How well do first-principles methods describe HgC4N2H14Cl4 (P21/c)?

Volume
- calculated, r2SCAN+D4: 10.88 Å³/atom
- calculated, r2SCAN+rVV10: 10.73 Å³/atom
- lab: 10.93 Å³/atom (293 K, diffraction)